We ran PBEsol+SOC on cubic NdCuO$_{3}$ (space group Pm-3m, cubic) and found that its magnetization M is 0.56 Bohr magnetons per atom. When monoclinic C$_{2}$H$_{2}$N$_{4}$O$_{12}$ (space group P2$_{1}$/c, monoclinic) (biaxially strained by +1.2% in the (010) plane) is calculated with r2SCAN+D3(BJ) (remark: doubtful), the direction-averaged hole mass m$_{h}$ (harmonic mean) is 4.492 m_0. When orthorhombic IrAuCu$_{4}$ (space group Pmmm, orthorhombic) is calculated with PBEsol, the mean atomic volume is 12.8 Å³ per atom. We ran BEEF-vdW on Mo5Ni2 (space group C2/m) and found that its average DOS within approximately ±0.2 eV of the Fermi level is 0.836 states/eV per atom. Measurements on unstrained TaPd3 (I4/mmm) find a volume of 15.01 Å³/atom (diffraction). We ran EAM (force field) on TiAl3-type TaPd$_{3}$ (biaxially strained by +0.5% in the (110) plane) and found that its mean atomic volume is 15.8 Å³ per atom. We ran PET-OMat-S+D3(BJ) (machine-learned potential) on monoclinic C$_{5}$H$_{10}$N$_{2}$Te$_{2}$ (space group C2/c, monoclinic) (under 6 GPa) and found that its mean atomic volume is 8.3 Å³ per atom. We ran BLYP on orthorhombic BaAu$_{2}$ (space group Cmmm, orthorhombic) and found that its average DOS within approximately ±0.4 eV of the Fermi level is 0.368 states/eV per atom, its shear modulus (VRH average) is 16.57 GPa, its VRH-averaged elastic modulus E is 44.32 GPa, its ν$_{VRH}$ is 0.337, its longitudinal wave speed c$_{L}$ in a polycrystal is 2.683 km s⁻¹ and its S-wave velocity of the polycrystalline material is 1.330 km s⁻¹. When tetragonal Nd$_{2}$MnReSn$_{2}$ (space group P-4m2, tetragonal) is calculated with PET-OMat-S (machine-learned potential), the formation energy per atom is -0.23 eV per atom.